r2SCAN ΔSCF on r2SCAN+rVV10 geometries gives a C atom (bonded to 3 H and N; one of 2 alike) of intact adsorbed SiMe3(NMe2) on amorphous Al2O3 bearing 7.2 OH groups per square nanometer (adsorption density 0.90 nm⁻²) (remark: not checked against measurements; one small patch, and a learned potential made the glass; the surface is metastable, as it has a lower form) a C 1s core-level shift (CLS) from the C site with 3 H and one N as nearest neighbors in an isolated DMATMS molecule of 0.04 eV, a C 1s XPS binding energy shift due to initial-state effects, relative to C attached to 3 H and N in N-(trimethylsilyl)dimethylamine (TMSDMA) vapor of 1.06 eV and a core-hole screening contribution to the C 1s BE shift with respect to C bonded to 3 H and one N in the free Me3SiNMe2 molecule of -1.02 eV. RPBE ΔSCF on r2SCAN+rVV10 geometries predicts that an O atom (bonded to C and Ir; one of 6 alike) of gaseous tris(acetylacetonato)iridium (Ir(acac)3) (molecule in vacuo) (remark: its lab check passed, but lacked some of these elements) has an O 1s CEBE (vs. vacuum, calibrated to one measured line) of 536.87 eV and an O 1s CLS relative to O coordinated to 2 H in an isolated H2O molecule of -3.03 eV. r2SCAN meta-GGA predicts that the 10 O atoms (those within 4 Å of the defect) at interstitial H (charge -1; as H on metal; nearest metals In at 1.7 Å, Zn at 2.8 Å, Ga at 3.6 Å and Ga at 3.8 Å) in amorphous InGaZnO4 of low density (4.75 g/cm³) (remark: not checked against measurements; a learned potential made the glass; usually not the lowest form at this charge; without the cell's charged background, about 0.2 eV higher per unit of positive charge) has a mean O 1s binding energy shift in the initial-state approximation, relative to the same atoms without the defect of -0.17 eV. r2SCAN+rVV10 predicts that trichloro(cyclopentadienyl)hafnium adsorbed on a full inhibitor layer of aniline (bound by aniline → C6H6N* + ½ H2; 5.4 per nm²) on bare Cu(111) surface (1.48 nm² of surface per supercell) has a nearest-neighbour distance from the molecule's Cl to inhibitor H of 2.85 Å, a vertical distance of the precursor's Hf above the undisturbed layer's highest heavy atom of 4.0 Å and a net charge of the adsorbed molecule by Bader charge analysis of 0.00 e. r2SCAN+rVV10 predicts that the ligand transfer F* + SiCl3(CH3) → Cl* + SiFCl2(CH3), which hands Cl to a top Si atom (originally bonded to 3 O and 1 F) on α-cristobalite SiO2(101) with 4.9 F per nm² (1.63 nm² cell) (remark: not checked against measurements) has a pre-reaction adsorption energy, negative for a bound state of -0.39 eV, a ΔEr from isolated reactants to desorbed products of 0.02 eV, a ΔE from separated reactants to adsorbed products, prior to desorption of -0.28 eV and an energy to desorb the gaseous product of 0.30 eV. CCSD(T)//PBE0-D3(BJ) gives the gas-phase reaction Ga(OEt)3 + H2O → Ga(OH)(OEt)2 + EtOH (remark: not checked against measurements) a 298 K reaction enthalpy of 3.0 kJ/mol. ωB97M-V//ωB97X-D3(BJ) gives the gas-phase ion-pair formation e⁻ + ZnEt(SMe) → ZnEt⁺ + SMe⁻ + e⁻ (remark: not checked against measurements) a thermochemical onset at 0 K of 8.51 eV. DFT-LDA predicts that a sliding α-In2Se3 vdW bilayer (outer cation planes fourfold coordinated, initial stacking AbBcA BaCcB, final stacking AbBcA CbAaC) (with +1% biaxial strain applied, stacking notation starts at the bottom, capitals mark anions) (remark: not checked against measurements) has a line energy of a shear domain wall in the Frenkel-Kontorova model of 0.743 eV/nm, a tensile domain-wall energy per unit length in the FK model of 1.353 eV/nm and a tensile DW width (FK model) of 5.41 nm. LAK with a full core hole on r2SCAN geometries gives an O atom (neighbours Zn at 1.91 Å (which has 3 O), Zn at 2.01 Å (4 O), Zn at 2.08 Å (4 O), Zn at 2.11 Å (4 O), Zn at 2.47 Å (5 O)) in amorphous indium zinc oxide with an atomic In:Zn ratio of 1:3 (quenched, defect-free, sample ID 3, 1 eV broadening applied, energy calibrant: measured ZnO peak) (remark: not checked against measurements; a learned potential made the glass) an O K-edge XAS peak cross-section (1st of 3 peaks) of 1.11 Mb, a maximum cross-section σ_max of O K-edge absorption peak 2 of 3 of 0.48 Mb and an O K-edge absorption cross section at the 3rd of 3 peaks of 0.40 Mb. PBEsol + Boltzmann transport with a constant mean free path gives YAl (Pm-3m) (r2SCAN structure) (remark: the same calculation in r2SCAN missed its lab check) a low-field ordinary Hall constant at 295 K (positive if hole-like) of -4.64 ×10⁻¹⁰ m³/C. transition-state theory on r2SCAN+rVV10 predicts that MoCl5 adsorbed on a full inhibitor layer of butylphosphonic acid (bound by BuPO3H2 + OH* → PC4H10O3* + H2O; 3.4 per nm²), less one molecule per cell, on amorphous TiO2 surface bearing 4.1 OH groups per nm² (1.46 nm² of surface per supercell) (remark: not checked against measurements; one patch of a glass that a learned potential made; the reference layer relaxed to a lower form; with estimated vibrations) has an Ea(molecular desorption, 400 °C) in the Arrhenius rate law of 1.13 eV, a log10 of the prefactor of molecular desorption in s⁻¹ at 400 °C of 18.6, a common logarithm of k_des in s⁻¹ for the molecularly adsorbed species leaving intact at 250 °C of 7.7, a common logarithm of k_des in s⁻¹ for the molecularly adsorbed species leaving intact at 400 °C of 10.1 and a common logarithm of k_des in s⁻¹ for the molecularly adsorbed species leaving intact at 550 °C of 11.6. r2SCAN+rVV10 gives the etch step *RuO3 + *O → RuO4(g) (the Ru is an adatom, and takes O from the terrace) on Ru(0001) with 8.9 O/nm² on the terrace (periodic surface cell, 1.01 nm² in area) (remark: not checked against measurements) an energy change of reaction through to fully separated products of 4.33 eV, a ΔE_rxn before desorption of the products of 1.10 eV, an energy to desorb the gaseous product of 3.23 eV, a ΔE_reaction (product adsorbed, most stable form found) of 0.50 eV and a desorption energy of the gas-phase product from its most stable adsorbed configuration found of 3.83 eV. GGA-PBEsol predicts that Sr2Bi3 (Pnna, #52) (structure relaxed with r2SCAN, axes chosen so that a > b > c) (remark: without dispersion, so weakly bound layers or chains may lie too far apart) has an a-axis ρ₀λ figure of merit in the constant-mean-free-path approximation of 116 ×10⁻¹⁶ Ω m², a ρλ along the b axis at constant λ of 30.2 ×10⁻¹⁶ Ω m², a ρλ along the c axis at constant λ of 33.9 ×10⁻¹⁶ Ω m² and a resistivity × mean free path (constant MFP, based on direction-averaged conductivity) of 42.1 ×10⁻¹⁶ Ω m². HISS predicts that F-doped amorphous Ga-Zn-O (one F_O, Ga:Zn = 1:5) (averaged over sites, EF = CBM, ½F2 and ½O2 references) (remark: a learned potential made the glass; not checked against measurements; some of its traps are shallow in r2SCAN, and may ionise in a larger cell) has a formation energy of the defect in the -1 charge state of 0.06 eV. RPBE//r2SCAN+rVV10 gives the etch step (*Si)SiH2F + HF(g) → *SiH + SiH2F2(g) (HF breaking the last Si-Si back bond) on Si(111) with one H on each top Si atom (periodic surface cell, 1.15 nm² in area) (remark: r2SCAN+rVV10 missed its lab check on barriers) an E(TS) − E(adsorbed state) of 1.50 eV, an ETS relative to the separated reactants of 1.42 eV and an Ea,rev (from the adsorbed products) of 2.70 eV. HSE06 hybrid DFT gives zirconium monochloride (R-3m, #166) (crystal structure from r2SCAN) (remark: without dispersion, so weakly bound layers or chains may lie too far apart; the lattice has imaginary phonons at 295 K in one or more functionals) an a-axis ρ₀λ figure of merit in the constant-mean-free-path approximation of 96.8 ×10⁻¹⁶ Ω m², a ρλ along the c axis at constant λ of 3790 ×10⁻¹⁶ Ω m² and a resistivity × mean free path (constant MFP, based on direction-averaged conductivity) of 143 ×10⁻¹⁶ Ω m². CCSD(T)//PBE0-D3(BJ) gives the gas-phase reaction AsMe3 + HF → AsMe2F + CH4 (remark: not checked against measurements; the barrier from the reactants' complex may be much higher) a one-step activation enthalpy at 298 K relative to the separated reactants of 214.6 kJ/mol. RPBE on r2SCAN+rVV10 geometries predicts that the short-circuited NbN(111)/wz-Al0.67Sc0.33N(0001)/NbN(111) heterostructure with each electrode terminated by its N plane (8-cation-layer film, minority cations ordered in zigzag chains, NaCl-type NbN electrodes strained to the film's lattice, monodomain, sharp interfaces) (remark: the same calculation in r2SCAN+rVV10 missed its lab check; the electrode is strained by up to 5.0%; an electrode reconstructed; includes any change in the interface's bonding) has a ferroelectric modulation of the electron barrier height (polarisation away from minus towards the electrode) of 0.12 eV. ωB97M-V/SMD//B3LYP-D4 predicts that the first transition state in the aqueous cleavage of the Si-N bond of Si(OH)3-N(CH3)2 (a cluster model of SiCN) by acid hydrolysis with H3O⁺ (3 further explicit waters, etchant at 1 mol/L, associative path; at this point: Si-O forms) has a Si-N WBO (bond to leaving group) of 0.48, an IAO charge on the central Si atom of 1.87 e, a net atomic charge of the leaving N from IAO population analysis of -0.48 e and a WBI(Si–O, forming) of 0.24. r2SCAN+rVV10 gives a 4-layer stack of MoSe2 in AbA BcB AbA BaB stacking (sites lettered from the bottom, anions in capitals) (remark: not checked against measurements) a valence band maximum at the Γ point with respect to the top-surface vacuum level of -5.224 eV, a layer 1 character of the valence-band maximum (bottom layer = 1) of 12 %, a layer 2 character of the valence-band maximum (bottom layer = 1) of 48 %, a layer 3 character of the valence-band maximum (bottom layer = 1) of 34 %, a layer 4 character of the valence-band maximum (bottom layer = 1) of 6 % and a vacuum-aligned CBM at fractional position 0.56 along Γ→K (top-side vacuum reference) of -4.102 eV. rev-vdW-DF2 gives solid Al(iPr-guan)3 (molecular crystal, space group P-1, 2 formula units per primitive cell, hypothetical packing copied from the In analogue) (remark: this method missed its lab check on differences between like compounds) a Δ_subE_ZPE of -3.2 kJ/mol. HSE06 on r2SCAN geometries predicts that a Zn atom (neighbours O at 1.94, 1.97, 2.00 and 2.45 Å; H at 1.66 Å; nearest metal Zn at 2.68 Å; 1.66 Å from the defect) at interstitial H (charge 0; as H on metal; nearest metals Zn at 1.7 Å, In at 2.2 Å, Zn at 2.3 Å, In at 2.6 Å and Zn at 2.9 Å) in amorphous indium zinc oxide with an atomic In:Zn ratio of 1:1 (remark: a learned potential made the glass; the structure isn't a minimum in HSE06; the isotropic part lacks core polarization; this form is never the stable one in HSE06) has an a_iso(⁶⁷Zn) of -28.7 MHz, a zinc-67 principal hyperfine parameter A of smallest magnitude of -9.9 MHz, a ⁶⁷Zn hyperfine principal value (intermediate in magnitude) of -29.8 MHz and a ⁶⁷Zn hyperfine tensor eigenvalue of greatest magnitude of -46.2 MHz. PBEsol on rescaled r2SCAN geometries gives ruthenium dioxide (P42/mnm, #136) (remark: run without spin, though r2SCAN would give the crystal moments) a ΔEf of -1.11 eV atom⁻¹. Experiment gives RuO2 (P42/mnm) a formation enthalpy of -305.1 kJ/mol (298 K, Kubaschewski thermochemical tables). transition-state theory on r2SCAN+rVV10 gives the reaction N-AlMe2* + H → N-AlMe* + CH4 (ligand's removal by a hydrogen atom; following N-H* + AlMe3 → N-AlMe2* + CH4; the grafted Al is bonded to one N and one NH2 of the surface) on AlN(10-10), with one NH2 on each top Al and one H on each top N (0.93 nm² cell) (remark: not checked against measurements) a log₁₀ of the first-order rate constant for reaction from the adsorbed state, in s⁻¹, at 300 °C of 5.4 and a log₁₀ of the first-order rate constant for reaction from the adsorbed state, in s⁻¹, at 400 °C of 6.6.